Benchmark for ZnIn2Te4 (I-4)

### Density
| source | value | notes |
|---|---|---|
| DFT-LDA | 6.022 g/cm³ | calculated |
| r2SCANh | 5.59 g/cm³ | calculated |
| r2SCAN meta-GGA | 5.56 g/cm³ | calculated |
| r2SCAN+rVV10 | 5.72 g/cm³ | calculated |
| optB88-vdW | 5.55 g/cm³ | calculated |
| HSE06 hybrid DFT | 5.55 g/cm³ | calculated |
| derived from the RPA on the volume (on r2SCAN's orbitals) | 5.73 g/cm³ | calculated |
| rev-vdW-DF2 | 5.66 g/cm³ | calculated |
| DFT (PBEsol) | 5.838 g/cm³ | calculated |
| HSEsol | 5.82 g/cm³ | calculated |
| DFT (PBE) | 5.428 g/cm³ | calculated |
| HSE06+D3 | 5.99 g/cm³ | calculated |
| measured | 5.83 g/cm³ | defect chalcopyrite |
| measured | 5.82 g/cm³ | direct experimental density, not x-ray |

### Band gap
| source | value | notes |
|---|---|---|
| rSCAN | 1.32 eV | calculated |
| DFT (PBE) | 0.83 eV | calculated |
| DFT-LDA | 0.83 eV | calculated |
| r2SCAN meta-GGA | 1.34 eV | calculated |
| PBEsol-1/2, on the r2SCAN+rVV10 structure | 1.76 eV | calculated |
| G₀W₀@r2SCAN, plus r2SCAN's shift by spin-orbit coupling, on the r2SCAN+rVV10 structure | 1.67 eV | calculated |
| r2SCAN+rVV10's gap plus its shift to 300 K, by r2SCAN's harmonic phonons, and in part a learned potential's expansion of a structure that it relaxed and DFT didn't, on the r2SCAN+rVV10 structure | 1.19 eV | calculated |
| vdW-DF3-opt2 | 0.76 eV | calculated |
| HSE06 hybrid DFT | 1.71 eV | calculated |
| SCAN | 1.17 eV | calculated |
| PBE0 | 2.32 eV | calculated |
| DFT (PBEsol) | 0.85 eV | calculated |
| PW91 | 0.81 eV | calculated |
| optB88-vdW | 0.74 eV | calculated |
| measured | 1.4 eV | indirect, photoconductivity |

### Lattice constant a
| source | value | notes |
|---|---|---|
| LAK | 6.327 Å | calculated |
| revTPSS | 6.175 Å | calculated |
| DFT (PBEsol) | 6.102 Å | calculated |
| PBE0 | 6.208 Å | calculated |
| vdW-DF3-opt2 | 6.168 Å | calculated |
| r2SCAN meta-GGA | 6.207 Å | calculated |
| MS2 | 6.155 Å | calculated |
| optB86b-vdW | 6.174 Å | calculated |
| revPBE | 6.341 Å | calculated |
| DFT (PBE) | 6.248 Å | calculated |
| DFT-LDA | 6.03 Å | calculated |
| SCAN | 6.18 Å | calculated |
| HSE06 hybrid DFT | 6.202 Å | calculated |
| r2SCAN+D3 | 6.161 Å | calculated |
| measured | 6.122 Å | defect chalcopyrite, 298 K |
| measured | 6.11 Å | defect chalcopyrite, 298 K |
| measured | 6.12 Å | x-ray diffraction |

### Lattice constant c
| source | value | notes |
|---|---|---|
| AM05 | 12.42 Å | calculated |
| HSE06 hybrid DFT | 12.48 Å | calculated |
| DFT (PBEsol) | 12.31 Å | calculated |
| DFT (PBE) | 12.62 Å | calculated |
| r2SCAN+D4 | 12.38 Å | calculated |
| revTPSS | 12.4 Å | calculated |
| r2SCAN+D3 | 12.35 Å | calculated |
| BEEF-vdW | 12.7 Å | calculated |
| B3LYP | 12.78 Å | calculated |
| r2SCAN meta-GGA | 12.48 Å | calculated |
| PBE+D3 | 12.33 Å | calculated |
| PBE0 | 12.47 Å | calculated |
| DFT-LDA | 12.15 Å | calculated |
| HSEsol | 12.28 Å | calculated |
| measured | 12.24 Å | defect chalcopyrite, 298 K |
| measured | 12.2 Å | defect chalcopyrite, 298 K |

### Direct gap
| source | value | notes |
|---|---|---|
| r2SCAN meta-GGA | 1.33 eV | calculated |
| DFT (PBE) | 0.83 eV | calculated |
| DFT (PBEsol) | 0.87 eV | calculated |
| CAM-B3LYP, on the r2SCAN+rVV10 structure | 4.03 eV | calculated |
| DFT-LDA | 0.83 eV | calculated |
| rev-vdW-DF2 | 0.76 eV | calculated |
| PBEsol+D3(BJ)+SOC | 0.53 eV | calculated |
| rVV10 | 0.61 eV | calculated |
| DD-r2SCANH with spin-orbit coupling, on the r2SCAN+rVV10 structure | 1.64 eV | calculated |
| HSE06 hybrid DFT | 1.71 eV | calculated |
| GW (G₀W₀@r2SCAN) | 1.94 eV | calculated |
| revPBE+D3(BJ) | 1.08 eV | calculated |
| r2SCAN0, on the r2SCAN+rVV10 structure | 2.60 eV | calculated |
| HSE06 with spin-orbit coupling, on the r2SCAN+rVV10 structure | 1.42 eV | calculated |
| measured | 1.87 eV | smallest direct gap, reflectivity |

### Lattice thermal conductivity at 300 K
| source | value | notes |
|---|---|---|
| Boltzmann equation in r2SCAN+rVV10 | 3.53 W/(m K) | calculated |
| Boltzmann equation in r2SCAN | 3.62 W/(m K) | calculated |
| PET-OMat-S (machine-learned potential) | 2.752 W/(m K) | calculated |
| Boltzmann equation in PBEsol | 2.69 W/(m K) | calculated |
| r2SCAN+rVV10 | 3.5 W/(m K) | calculated |
| DFT (PBEsol) | 2.53 W/(m K) | calculated |
| Boltzmann equation in the hybrid HSE06, by the Boltzmann equation in HSE06 | 3.62 W/(m K) | calculated |
| measured | 2.1 W/(m K) | thermal conductivity, 300 K |